DFT results

According to r2SCAN+rVV10, orthorhombic Sn3OS2 [Cmcm, no. 63] has a holes' distance to the next band at their edge of 0.82 eV, an electrons' least distance to the next band, among the states near their edge of 0.81 eV, a holes' least distance to the next band, among the states near their edge of 0.54 eV and a mean hole mass within the layers of 0.24 mₑ. According to r2SCAN+rVV10, Ba2Se2S [I41md] has a net magnetic moment of 0.00 μB per atom. According to r2SCAN, from the optical spectrum, tetragonal Sc2PtAu [P4/mmm, no. 123] has a plasma energy of the free electrons of 6.37 eV. According to r2SCAN+rVV10, trigonal CsRbPtC2 [P-3m1, no. 164] has a net magnetic moment of 0.00 μB per atom. According to an independent-particle absorption spectrum (r2SCAN+D3, shifted to HSE06's gap), cubic Na3NbS4 [I-43m, no. 217] has a photon energy at which absorption reaches 1 per μm of 2.66 eV, an electronic permittivity by independent particles of 5.46, a spread of the onset of absorption between polarisations of 0.00 eV and a computed height of the onset of absorption above the band gap of 0.00 eV. At the r2SCAN, from the optical spectrum level, hexagonal LuN6 [P63/m, no. 176] shows a plasma energy of the free electrons of 1.55 eV. At the HSE06, of the electrons alone, at long wavelengths level, orthorhombic Ca(N3)2 [Fddd, no. 70] shows a birefringence of 0.377 and a refractive index of 1.699. At the phonons alone in r2SCAN, at 300 K level, tetragonal Cs2Cd2SnSb [P4mm, no. 99] shows a mean free path of electrons at 300 K in r2SCAN of 9.1 nm. According to r2SCAN+rVV10, rhombohedral BiMnO3 [R3c, no. 161] has a net magnetic moment of 0.80 μB per atom. In the lab, BiMnO3 (monoclinic distorted perovskite, C2/c) shows a saturation moment per atom of 0.784 μB (magnetization). At the r²SCAN level, orthorhombic KNbWO6 [Ima2, no. 46] (remark: without LO-TO splitting) shows a highest zone-center phonon frequency of 972 cm⁻¹. At the r²SCAN level, gamma-MnO2 [C2/m, no. 12] shows a formation energy of -2.00 eV per atom. In the lab, MnO2 (pyrolusite, P42/mnm) shows a formation enthalpy of -520.9 kJ/mol, or -1.8 eV/atom (298 K). According to r²SCAN, tetragonal LiNbCo2 [I4/mmm, no. 139] has a net magnetic moment of 0.00 μB per atom. According to r²SCAN, K2ThWO6 [Fm-3m] has a density of 6.48 g/cm³, an energy above competing phases of 99 meV/atom and a cohesive energy of 6.08 eV/atom. According to r2SCAN+D4, orthorhombic BPS4 [I222, no. 23] has a computed band gap of 2.31 eV. When BPS4 (alloy, Ibam) is measured, the band gap is 3.3 eV (UV-vis-NIR spectroscopy). According to r²SCAN, trigonal Ba15Be4O12Te7 [P-3m1, no. 164] has a volume of 28.7 Å³ per atom. At the r2SCAN, harmonic level, tetragonal LuRh2Ge2 [I4/mmm, no. 139] (element: Lu) shows a root-mean-square displacement of Lu along one axis at 298 K by r2SCAN of 0.092 Å. According to r²SCAN, LaAg(IO3)4 [Cc] has an electronic permittivity of 3.99. According to r²SCAN, tetragonal HgCd(SCN)4 [I-4, no. 82] has a density of 3.16 g/cm³, an energy above competing phases of 306 meV/atom and a cohesive energy of 4.35 eV/atom. In the lab, it shows a density of 3.3 g/cm³ (single crystal, measured density). According to r²SCAN, cubic Nb6HgIn [Pm-3, no. 200] has a formation energy of 0.03 eV per atom. At the r²SCAN level, tetragonal SrLaAlO4 [I4mm, no. 107] shows a largest coupling of a longitudinal thickness vibration of 5.2 %, a largest longitudinal piezoelectric strain coefficient of 8.8 pC/N, a largest longitudinal piezoelectric stress coefficient of 1.51 C/m², a largest transverse coefficient e31,f of a clamped film of 0.90 C/m², a largest longitudinal piezoelectric voltage coefficient of 50.2 mV m/N and a largest harvesting figure e31,f²/ε of 4.6 GPa. According to r²SCAN, hexagonal Ni3Pd3Si2P [P-62m, no. 189] has a net magnetic moment of 0.00 μB per atom. At the r²SCAN level, MgAu2Al2 [P-3m1] shows a volume of 18.1 Å³ per atom. According to r²SCAN, orthorhombic Ba3TiNb2O10 [Cmcm, no. 63] has a volume of 14.2 Å³ per atom. According to phonons at Γ and the response to a field (r2SCAN+D3), CaHfBr6 [P-31m] has a static permittivity, as AMSET was given it of 5.5 and a polar phonon's effective energy of 25 meV. At the r²SCAN level, Ni3Sn-type La3Al shows a net magnetic moment of 0.00 μB per atom. At the a learned potential, harmonic, on a structure that the potential relaxed and DFT didn't level, tetragonal TlCuS [P4/nmm, no. 129] (element: Cu) shows a lowest optical phonon at Γ (negative if imaginary) by a learned potential of 36 cm⁻¹, a highest phonon at Γ without the LO shift by a learned potential of 270 cm⁻¹, a lowest phonon among the waves that double the cell (negative if imaginary) by a learned potential of 21 cm⁻¹, a most imaginary phonon (negative, or 0 if there is none) by a learned potential of 0 cm⁻¹, a top of the phonon spectrum by a learned potential of 271 cm⁻¹ and a mean phonon frequency by a learned potential of 116 cm⁻¹. At the r2SCAN+rVV10 level, tetragonal Zr4PdAl [I422, no. 97] shows a net magnetic moment of 0.00 μB per atom. At the HSE level, cubic Hg3Se2Cl2 [I213, no. 199] shows a computed least direct gap of 2.96 eV. Experiment gives it a band gap of 3.2 eV. According to HSE, tetragonal SrGa2S4 [I-4, no. 82] has a computed band gap of 4.02 eV. As measured, SrGa2S4 (orthorhombic, Fddd) has a band gap of 4.4 eV. At the a fit to the RPA's screening (on r2SCAN's bands) level, rhombohedral KSmTe2 [R-3m, no. 166] shows an inverse range of the screening of 1.14 Å⁻¹. At the r²SCAN level, TiPN3 [C2/c] (no spin) shows a formation energy of -1.10 eV per atom. According to r2SCAN+rVV10, Zn2(NH2)F3 [Pnma] has a formation energy of -1.62 eV per atom.